Computed values

When an atomically thin sheet of HfSnS2Se2 is calculated with HSE06 (remark: doubtful: the gap is so narrow that the bands may be crossed or inverted), the calculated smallest direct gap is 1.004 eV.
When MgZnO2 in P3m1 is calculated with PBE+D3(BJ), the calculated smallest direct gap is 1.694 eV. Measurements on MgZnO2 (alloy, P63mc) find a band gap of 4.5 eV (film).
When trigonal ordered In0.5Al0.5N in No. 156 is calculated with PBE0, the calculated smallest direct gap is 2.549 eV. In the lab, In0.5Al0.5N (alloy, wurtzite, P63mc) shows an optical gap of 2.56 eV (film, sputtered on sapphire, degenerate n-type 10^20-10^21 cm-3, Burstein-Moss shifted).
We ran HSE06 on tetragonal YPaO4 in No. 141 (biaxially strained by +4.5% in the (001) plane, cell otherwise fixed) and found that its calculated smallest direct gap is 4.150 eV.